Simulation summary

GaAlP2 (R3m) / r2SCAN / cell volume per atom: 20.4 Å^3/atom
InLa2Zn3Al4 (P-4m2) / PBEsol / cell volume per atom: 20.2 Å^3/atom
Au2CrO2 (P-3m1) / r2SCAN / cell volume per atom: 13.1 Å^3/atom
Pb4SSe2Te (R3m), at 6 GPa / PBE0 / cell volume per atom: 27.1 Å^3/atom
CuAgGeSeTe2 (P21) / PBEsol / cell volume per atom: 26.3 Å^3/atom
Sc2CuAgSe4 (Cm) / HSE06 / cell volume per atom: 22.6 Å^3/atom
Nb5Cu (Cmmm) / SG4 / cell volume per atom: 16.6 Å^3/atom
Cu2CdPbS2Se2 (C2) / HSE03 / cell volume per atom: 23.9 Å^3/atom
AuAlF6 (R-3) / SOGGA11 / cell volume per atom: 14.7 Å^3/atom
In3Ga4P6As (R3m) / HSE06 / cell volume per atom: 23.0 Å^3/atom
Mg2Cd2HgTe5 (R3m), at 1.5 GPa / HSE06 / cell volume per atom: 33.5 Å^3/atom
θ-MnN, +3% uniaxial strain along [110] / PBEsol / cell volume per atom: 8.6 Å^3/atom
RbGeSbI6 (P312) / r2SCAN / cell volume per atom: 47.1 Å^3/atom
Zr2Ta2Pt (I4/mmm) / PET-OMAD-S (machine-learned potential) / cell volume per atom: 18.5 Å^3/atom
Ag3Tl3Te4Se2 (C2/m) / r2SCAN / cell volume per atom: 26.8 Å^3/atom
RbAg2AuS2 (C2/m) / BLYP / cell volume per atom: 31.1 Å^3/atom
Rb2BiSbO4 (C2), -1.5% uniaxial strain along [100] / optPBE-vdW / cell volume per atom: 21.5 Å^3/atom
Y3Sc2Ga2N7 (R-3m) / r2SCAN / cell volume per atom: 12.2 Å^3/atom
NbSiP (P4/nmm) / PET-MAD-S 1.6 (machine-learned potential) / cell volume per atom: 15.2 Å^3/atom
ZrSnS3Se (P3m1) / r2SCAN+D3(BJ) / cell volume per atom: 23.7 Å^3/atom
ZrSi (Fm-3m) / r2SCAN / cell volume per atom: 19.7 Å^3/atom; vs measured: ZrSi (Cmcm): volume 17.49 Å³/atom (diffraction)
Hf4SnPbAs6 (I-42m), -0.8% biaxial strain in the (100) plane / SevenNet-l3i5 (machine-learned potential) / cell volume per atom: 20.0 Å^3/atom
Ba2ZrTiN4 (P4mm), -1.2% biaxial strain in the (001) plane / r2SCAN / cell volume per atom: 16.9 Å^3/atom
IrPtSn4 (P4/mmm) / HSE06 / cell volume per atom: 21.8 Å^3/atom